[DFT-r2SCAN] ordered Sn0.5Ge0.5 (space group F-43m): atomic volume = 28.8 Å³ per atom
[DFT-r2SCAN] B-Ta2O5 (space group C2/c): atomic volume = 12.0 Å³ per atom [experimental value: Ta2O5 (Pmmm): volume = 12.73 Å³/atom (diffraction)]
[CHGNet 0.3.0+D3(BJ) (machine-learned potential)] Cu5Ag3O4 (space group Cm), (001) in-plane biaxial strain of +1.5%: atomic volume = 14.2 Å³ per atom
[PET-OMat-S (machine-learned potential)] Na2TaNbO6 (space group R3), -0.75% biaxial strain in the (0001) plane: atomic volume = 13.3 Å³ per atom
[DFT-PBE] TiTaN2 (space group Imm2): atomic volume = 10.4 Å³ per atom
[DFT (LDA)] Na2H2OSe (space group Pm), at a pressure of 4 GPa (remark: doubtful): directionally averaged hole effective mass (harmonic mean) = 0.763 m0
[DFT-r2SCAN] ordered Ge0.5Si0.5O2 (space group Imm2), at a pressure of 2.5 GPa: first-shell O bond distance (max.) = 1.733 Å, volume change = -6.298 %
[DFT-PBEsol] Pb5GeSi2 (space group Cm), on the lattice of Sn5GeSi2: near-Fermi-level density of states (DOS, window half-width ≈ 0.2 eV) = 0.135 states/eV per atom
[PET-OMat-S (machine-learned potential)] Zn5S4Se (space group R3m), +1% uniaxial strain along [1-100]: atomic volume = 21.0 Å³ per atom
[revPBE] Zn5PbS6 (space group P3m1): calculated Eg = 0.85 eV
[AM05] ordered Sn0.125Si0.875 (space group P-43m), (001) in-plane biaxial strain of +1%: energy relative to the unstrained structure = 1.907 meV per atom, mean in-plane stress σ∥ (positive = tensile) = 1.425 GPa
[DFT-PBE] AlGaNSb (space group Pmm2): average Fermi velocity = 7.103 10⁵ m/s
[DFT-r2SCAN] ordered PbSe0.5Te0.5 (space group P4/mmm), uniaxial [110] strain of +1.5% (remark: without LO-TO splitting): maximum zone-center phonon frequency (no LO-TO splitting) = 78 1/cm
[DFT-PBEsol] ordered HfSn0.5Si0.5O4 (space group I-4m2), (001) in-plane biaxial strain of +2%: energy relative to the unstrained structure = 9.770 meV per atom, mean in-plane stress σ∥ (positive = tensile) = 6.459 GPa
[PBE+D3] rutile SnO2 (space group P42/mnm): energy relative to the P6222 phase = -456.5 meV per atom
[PET-MAD-S 1.6 (machine-learned potential)] InF3 (space group Pm-3m): ΔHf = -2.80 eV/atom [experimental value: InF3 (R-3c): formation enthalpy = -1189 kJ/mol, or -3.081 eV/atom]
[SevenNet-l3i5 (machine-learned potential)] ordered Ba0.5Sr0.5TiSe3 (space group P4/mmm) (remark: without LO-TO splitting): maximum zone-center phonon frequency (no LO-TO splitting) = 241 1/cm
[DFT-PBEsol] ordered Hf0.25Zr0.75O2 (space group Cmmm): electron effective mass = 0.79 m0
[revPBE] hexagonal diamond Si (space group P63/mmc), -2.25% biaxial strain in the (0001) plane, other dimensions held: lowest zone-center optical phonon frequency (negative if imaginary) = 103.2 1/cm
[optB86b-vdW] CdAs (space group P63/mmc) (remark: doubtful: it includes the strain energy of another functional's geometry): ΔHf = 0.17 eV/atom
[r²SCAN+rVV10] TlMg10As (space group Amm2): near-Fermi-level density of states (DOS, window half-width ≈ 0.4 eV) = 0.366 states/eV per atom
[r²SCAN+rVV10] InGaSe2 (space group P63mc) (remark: doubtful: it includes the strain energy of another functional's geometry): ΔHf = -0.63 eV/atom
[DFT-PBE] ZnCuGe2O6 (space group R3) (remark: doubtful): magnetic moment per atom = 0.10 Bohr magnetons per atom
[vdW-DF2] wurtzite GaN, (0001) in-plane biaxial strain of -0.75%: atomic volume = 12.4 Å³ per atom [experimental value: unstrained GaN (P63mc): volume = 11.52 Å³/atom (diffraction)]